First-principles data

Q: What does MACE-MPA-0+D3(BJ) (machine-learned potential) give for ordered In0.5Ga0.5Se0.5Te0.5 (P-6m2, no. 187)?
A: The volume is 28.9 Å³/atom.

Q: What does SG4 give for PbTi4O9 (C2) (remark: doubtful)?
A: The hole mass (harmonic mean over directions) is 3.167 m_e.

Q: What does PBEsol give for IrCu5 (P4/mmm, no. 123)?
A: The bulk modulus is 195 GPa.

Q: What does TM give for La2CuIrAs2O2 (P-4m2, no. 115) (-4.5% biaxial strain in the (001) plane, other dimensions held)?
A: The density of states within about 0.2 eV of the Fermi level is 0.468 states/eV per atom.

Task: estimate the HSE06 result for Pd8Sn2Bi (C2/m, no. 12).
Answer: theoretical band gap 0.00 eV

Task: estimate the HSE06 result for CdIn4P4S (R3m, no. 160) (+1% biaxial strain in the (0001) plane).
Answer: theoretical smallest direct gap 1.298 eV, energy relative to the unstrained cell 2.110 meV/atom and mean in-plane stress, positive in tension 1.338 GPa

Task: estimate the r2SCAN result for ordered AgAl0.5Ga0.5O2 (R-3m, no. 166).
Answer: shear modulus (Hill average) 55.14 GPa, Young's modulus (Hill average) 149.0 GPa, elastic constant C11 285.1 GPa, elastic constant C12 93.53 GPa and elastic constant C13 74.82 GPa

Q: What does HSE06 give for V4Mo3Ru2 (P-3m1, no. 164) (at 2 GPa)?
A: The theoretical band gap is 0.00 eV.

Task: estimate the HSE06+D3 result for C7H6N2 (P21, no. 4) (at 1 GPa).
Answer: theoretical smallest direct gap 4.475 eV

Task: estimate the r2SCAN+rVV10 result for Cu2Cr3VS8 (R-3m, no. 166).
Answer: formation energy -0.99 eV/atom

Task: estimate the LDA result for NbCo2Sb (Fm-3m, no. 225).
Answer: net magnetic moment 0.00 μB/atom

Q: What does rMS-RPBEl give for NpN2 (Fm-3m, no. 225)?
A: The net magnetic moment is 0.33 μB/atom.

Q: What does BLYP give for CaInVF6 (P312, no. 149) (-1% uniaxial strain along [0001])?
A: The density of states within about 0.2 eV of the Fermi level is 0.913 states/eV per atom, the spin polarisation near the Fermi level is 100 % and the largest spin moment on one atom is 1.830 μB.

Q: What does HSE06@PBE give for calcite-type indium borate (+1% uniaxial strain along [1-100])?
A: The theoretical smallest direct gap is 5.063 eV.

Task: estimate the HSE06 result for Rh6PdCu (C2/m, no. 12).
Answer: density of states within about 0.4 eV of the Fermi level 0.873 states/eV per atom

Q: What does r2SCAN+D3(BJ) give for C8H4N2S2 (P21/c, no. 14) (at 6 GPa)?
A: The hole mass (harmonic mean over directions) is 1.615 m_e.

Q: What does MACE-MPA-0 (machine-learned potential) give for Sc4PtNi2In (R-3m, no. 166)?
A: The volume is 18.1 Å³/atom.

Q: What does r2SCAN give for Mg2ZnCdO4 (C2/m)?
A: The density is 5.792 g/cm³, the mean distance to the nearest neighbour is 2.114 Å, the lattice constant a is 10.26 Å, the lattice constant b is 3.071 Å, the lattice constant c is 5.363 Å and the β of the conventional cell is 99.83 °.

Q: What does PBEsol give for HfSc2Pt2Ag3 (Amm2, no. 38) (at 5 GPa)?
A: The theoretical band gap is 0.00 eV.

Q: What does PET-OMat-S (machine-learned potential) give for Fe3O4 (iron(II,III) oxide) (Cmcm, no. 63) (at 15 GPa) (remark: not the ground state)?
A: The volume is 9.5 Å³/atom.
Experimentally, Fe3O4 (Fd-3m) at ambient pressure has a volume of 10.56 Å³/atom (diffraction).

Q: What does r2SCAN+rVV10 give for ordered WTiS2.5Se1.5 (P3m1, no. 156)?
A: The volume is 19.7 Å³/atom.

Q: What does rSCAN give for MgBeZn3Se5 (Imm2) (remark: doubtful: it includes the strain energy of another functional's geometry)?
A: The formation energy is -0.96 eV/atom.

Task: estimate the r2SCAN+D4 result for ordered Sr0.5Ca0.5F2 (P4/mmm, no. 123) (-2% biaxial strain in the (001) plane).
Answer: theoretical smallest direct gap 7.733 eV

Q: What does PET-OMAD-S (machine-learned potential) give for Hg4Mg3Se2Te5 (R3m, no. 160)?
A: The formation energy is -0.47 eV/atom.